* chromium monotelluride, thin film exposing the (10-10) face, about 10 Å thick, with sulfur in place of the outermost tellurium: DFT-PBEsol average nearest-neighbor distance ⟨dNN⟩ 2.670 angstrom, thickness excluding van der Waals radii 8.492 angstrom, distance from a substituted site to the nearest host atom in the film 2.566 angstrom
* Ba2Zr2N3F3 (space group P-4m2), neutral N vacancy (V_N) (6-fold site), 30-site supercell: DFT-PBE net spin magnetization integrated over the cell 0.998 μB, largest local magnetic moment (spin contribution) 0.257 μB
* ordered W0.5Mo0.5GeSi (space group Cmmm), substitutional Al impurity at the Ge site (Al_Ge), sublattice concentration 1/12: DFT (r2SCAN) electronic DOS in a window of about ±0.4 eV centered on the Fermi energy 0.165 states/eV per atom
* ordered In0.5Ga0.25Al0.25As0.5P0.5 (space group P1), substitutional Sn impurity at the In site (Sn_In) (site 1 of 4), sublattice concentration 1/8: DFT-PBEsol (remark: doubtful) energy of substitution 0.90 eV
* Ga3Al2P3As2 (space group Cm): DFT-PBEsol calculated maximum gap around the Fermi energy 1.335 eV, calculated energy gap between occupied and unoccupied states 1.335 eV
* NbBi (1 1 0) surface (space group I4_1md), thickness t = 8.2 Å: DFT-PBE WF 3.83 eV
* Nb2W2CN3 (space group Pm): DFT (r2SCAN) lattice constant a 5.705 angstrom, unit-cell edge length b 2.922 angstrom, c 5.818 angstrom
* Ti3Ta3Al2C4 (space group P-3m1), neutral Ti interstitial, 48-atom cell, from the pure elements: DFT (r2SCAN) (remark: doubtful) E_form 2.95 eV
* AgAl (space group R-3m): PET-MAD-S 1.6 (machine-learned potential) atomic volume 16.6 Å³/atom [lab value: volume 17.18 Å³/atom (diffraction)]
* WNbS2Se2 (space group P3m1), substitutional Cr impurity at the Nb site (Cr_Nb), sublattice concentration 1/4: PBE+D3(BJ) energy of substitution 1.08 eV
* GaAlNP (space group Cm), (010) surface, 5.2 Å film: PET-OMAD-S (machine-learned potential) surface energy γ 1.02 J/m^2
* Cd3F2Br2Cl2 (space group Fmmm): DFT-PBEsol (remark: doubtful) harmonic average of the effective mass of holes over crystal directions 0.689 m₀
* ordered Cd0.5Zn0.5S (11-20) surface (space group R3m), thickness t = 7.9 Å: PW91 calculated E_gap 2.14 eV
* NaHg2 (space group P6/mmm), (10-11) surface, 10.7 Å film: r2SCAN+D4+SOC WF 3.38 eV
* thallium hexafluorophosphate (space group R-3m): DFT-PBEsol lattice constant a 5.385 angstrom, c 14.59 angstrom
* ZrNbSi2 (space group R-3m), (11-20) surface, 7.4 Å film: DFT-PBE average nearest-neighbor distance ⟨dNN⟩ 2.543 angstrom, film thickness measured between the outermost atomic centers 6.021 angstrom, closest atom–atom distance 2.438 angstrom